When titanium in P6/mmm (under 2 GPa pressure) is calculated with MEAM (force field) (remark: without LO-TO splitting), the highest zone-center phonon is 260 cm-1.
When rutile (titanium(IV) oxide) is calculated with PW91 (remark: without LO-TO splitting), the highest zone-center phonon is 774 cm-1. Experimentally, it has a highest zone-centre phonon of 826 cm⁻¹ (rutile, B2g, highest Raman-active mode).
When calcite-type indium(III) borate in R-3c is calculated with DFT (PBE) (remark: without LO-TO splitting), the highest zone-center phonon is 1195 cm-1.
When In3Al3N2P4 in P3m1 is calculated with MACE-MPA-0 (machine-learned potential) (remark: without LO-TO splitting), the highest zone-center phonon is 643 cm-1.
When ordered In0.5Al0.5Sb in P-4m2 ((001) plane strained biaxially by -2.25%) is calculated with DFT (PBEsol) (remark: without LO-TO splitting), the highest zone-center phonon is 321 cm-1.
We ran DFT (PBE) on zinc-blende ZnS (remark: without LO-TO splitting) and found that its highest zone-center phonon is 263 cm-1. In experiments on ZnS (F-43m), the highest zone-centre phonon is 277 cm⁻¹ (Raman scattering at room temperature).
When ScInN2 in P4/mmm (-0.5% uniaxial strain along [110]) is calculated with DFT (PBEsol) (remark: without LO-TO splitting), the highest zone-center phonon is 505 cm-1.
We ran DFT (PBEsol) on lithium gallium ditelluride in R-3m (remark: without LO-TO splitting) and found that its highest zone-center phonon is 266 cm-1. As measured, LiGaTe2 (I-42d) has a highest zone-centre phonon of 340 cm⁻¹ (Raman and infrared spectra).
We ran r2SCAN meta-GGA on tantalum monophosphide in I4_1md (-1.6% [100] uniaxial strain) (remark: without LO-TO splitting) and found that its highest zone-center phonon is 412 cm-1. As measured, unstrained TaP (non-centrosymmetric body-centred tetragonal (NbAs type), I41md) has a highest zone-centre phonon of 410.9 cm⁻¹ (single crystal, 300 K, polarized micro-Raman).
When Sm in P63/mmc is calculated with DFT (PBE) (remark: without LO-TO splitting), the highest zone-center phonon is 86 cm-1.
When rubidium silicofluoride in Fm-3m is calculated with DFT (PBEsol) (remark: without LO-TO splitting), the highest zone-center phonon is 718 cm-1. As measured, it has a highest zone-centre phonon of 732 cm⁻¹ (powder, infrared absorption in Nujol mull).
When tetrataenite (NiFe) is calculated with DFT-LDA (remark: without LO-TO splitting), the highest zone-center phonon is 314 cm-1.